Calculated properties

crystal, space group, system, theory, remark, result, experimental value
WPb2 (0001) surface, "P6222, hexagonal", 10.2 Å film, LDA, doubtful: it includes the strain energy of another functional's geometry, surface energy σ 0.8 J m-2, -
Ge3N4, I-43d, "neutral N vacancy, 28-atom cell", PBEsol+D3, -, net spin magnetic moment per cell 0.925 μ_B; largest atomic spin magnetic moment 0.148 μ_B, -
V4Zn5, "I4/mmm, tetragonal", -, LDA, "doubtful: the average over energy may be far from the value at the Fermi level itself, and can even change the other way", electronic density of states near the Fermi level (within about 0.4 eV) 0.642 states/eV per atom, -
Ni2CuAl3, "Cmmm, orthorhombic", "neutral antisite Cu on the Ni sublattice, 24-atom cell", PBEsol, -, electronic density of states near the Fermi level (within about 0.4 eV) 0.269 states/eV per atom, -
ordered CdS0.4Se0.2Te0.4, "Cm, monoclinic", "neutral Li in an interstitial position, 30-atom cell, from the pure elements", MACE-MPA-0 (machine-learned potential), -, formation enthalpy -0.7 eV, -
ordered Bi2S1.5Se1.5, "C2/m, monoclinic", -, PBE+D3(BJ), -, unit cell dimension a 18.80 Å; cell parameter along the b axis 4.078 Å; unit-cell parameter c 7.063 Å; density 7.225 g/cc; avg. NN distance r_NN 2.813 Å; angle between the a and c axes of the conventional cell 97.07 degrees, -
ZrHfO4, P2/c, -, PBEsol, -, volume 14 A^3/atom, -
zinc-blende indium monophosphide (110) surface, "F-43m, cubic", 8.4 Å film, PBE+D3(BJ), -, ionization potential 5.2 eV, "ionisation energy 5.69 eV ((110) face, photothreshold)"
pyrite-type zinc diselenide, -, "I substitutional on Se, 1 in 16", PBEsol, -, substitutional energy 0.8 eV, -
WMo2 (001) surface, "Fmmm, orthorhombic", 6.7 Å film, WC, doubtful: it includes the strain energy of another functional's geometry, surface energy σ 3.2 J m-2, -
BiSb3S4Te2, -, free-standing 2D crystal, PBE, -, avg. NN distance r_NN 2.705 Å; vertical distance between the top and bottom atoms 7.145 Å; unit cell dimension a 4.062 Å; cell parameter along the b axis 7.162 Å; mean interatomic distance between sulfur and its 3 nearest neighbouring atoms 2.738 Å, -
Ta2MoWS8, -, sheet, PBEsol, -, electronic density of states near the Fermi level (within about 0.4 eV) 0.422 states/eV per atom; alloy formation energy referenced to the corresponding TaWS4 and TaMoS4 sheets -0.716 meV atom⁻¹, -
Ruddlesden-Popper barium orthoplumbate (001) surface, "I4/mmm, tetragonal", 20.1 Å film, PBE, -, ionization potential 4.0 eV, -
C15 HfMo2, -, "Zr substitutional on Hf, 1 in 8", PET-OMat-S (machine-learned potential), -, substitutional energy 0.1 eV, -
C15 HfV2, Fd-3m, "Ta substituting for V, 1 in 16", PBE, -, unit cell dimension a 7.358 Å; ⟨d⟩ from the doped site to its 6 NNs 2.696 Å; relative variation of the volume per atom 1.618 %, -
Nb2MoW3, P3m1, -, PBE, -, volume 17 A^3/atom, -
rhombohedral zinc thioindate, -, "free-standing 2D crystal, 1 layer", PBE+D3(BJ), doubtful, WF 4.1 eV, -
TaSi2 (tantalum disilicide), -, "(001)-oriented film, about 8 Å thick, with Ge for the outermost Si", rVV10, -, electronic density of states near the Fermi level (within about 0.2 eV) 0.616 states/eV per atom, -
GaAl2N3, "Cm, monoclinic", "S substitutional on N (site 1 of 6), 1 in 18", RPBE, -, calculated largest gap near E_F 2.893 eV; calculated occupied-unoccupied gap 0.000 eV, "GaAl2N3 (alloy, P63mc): band gap 4.87 eV (film, optical transmittance and reflectance)"
ordered In0.5Ga0.5Bi (001) surface, "P42/nmc, tetragonal", 4.9 Å film, PBE, -, avg. NN distance r_NN 3.041 Å; film thickness t from the outermost nuclear positions 3.661 Å; minimum nearest-neighbour distance 3.041 Å, -
B3As2Sb, "Cm, monoclinic", "S substitutional on As (site 1 of 3), 1 in 12", PBE, -, unit cell dimension a 6.159 Å; cell parameter along the b axis 10.50 Å; unit-cell parameter c 6.060 Å; ⟨d⟩ from the doped site to its 4 NNs 2.204 Å; relative variation of the volume per atom 0.199 %, -
ordered Sc0.5In0.5N (110) surface, "P4/mmm, tetragonal", 9.1 Å film, PBEsol, -, E_vac − E_CBM 3.8 eV, -
L12 MnPt3 (111) surface, "Pm-3m, cubic", 4.4 Å film, PBE, doubtful: it includes the strain energy of another functional's geometry, surface energy σ 1.5 J m-2, -
Mn3Fe2RuAs3, "Amm2, orthorhombic", -, PBE, -, net magnetization 1.4 μ_B/atom, -